Computed values

NbTi3Si4 (space group Pm, monoclinic) by PBEsol -> density 4.945 g/cm³, average nearest-neighbor distance 2.473 angstrom, lattice parameter a 4.985 angstrom, b-axis length 3.639 angstrom, length of lattice vector c 6.457 angstrom, interaxial angle β in the conventional cell 90.01 degrees
ordered In0.75Al0.25P (space group P-43m, cubic), (001) in-plane biaxial strain of +2.4% by r2SCAN -> density 4.142 g/cm³, average nearest-neighbor distance 2.471 angstrom, shortest bond length from P to its first coordination sphere 2.413 angstrom, largest P–ligand distance in the first coordination shell 2.570 angstrom, relative change in the (001) interplanar spacing -2.625 %
Cs5RbF6 (space group P-3m1, trigonal) by PBEsol -> density 4.662 g/cm³, average nearest-neighbor distance 2.940 angstrom, lattice parameter a 4.167 angstrom, length of lattice vector c 20.46 angstrom, average F-site bond length (6 nearest neighbors) 2.950 angstrom
rocksalt strontia (space group Fm-3m, cubic) by LDA -> density 5.295 g/cm³, average nearest-neighbor distance 2.533 angstrom, lattice parameter a 5.066 angstrom, average Sr-site bond length (6 nearest neighbors) 2.533 angstrom [expt.: density = 5.1 g/cm³ (rock-salt), a = 5.13 Å (NaCl type (B1))]
ThCr2Si2-type BaPd2As2 (space group I4/mmm) by PBE -> density 7.580 g/cm³, average nearest-neighbor distance 2.772 angstrom, lattice parameter a 4.528 angstrom, length of lattice vector c 10.68 angstrom, average Pd-site bond length (4 nearest neighbors) 2.590 angstrom [expt.: a = 4.489, c = 10.322 Å (ThCr2Si2-type tetragonal, single crystal, 300 K, powder X-ray diffraction)]
TiWNb5Ru7 (space group Amm2, orthorhombic) by PBE -> density 10.57 g/cm³, average nearest-neighbor distance 2.646 angstrom, lattice parameter a 3.046 angstrom, b-axis length 4.460 angstrom, length of lattice vector c 32.46 angstrom, average W-site bond length (8 nearest neighbors) 2.655 angstrom
MgCd3S4 (space group Pm) by r2SCAN -> density 4.113 g/cm³, average nearest-neighbor distance 2.497 angstrom, lattice parameter a 6.700 angstrom, b-axis length 4.130 angstrom, length of lattice vector c 7.145 angstrom, interaxial angle β in the conventional cell 90.04 degrees
MgZnO2 (space group P4/mmm) by PBEsol -> density 5.294 g/cm³, average nearest-neighbor distance 2.118 angstrom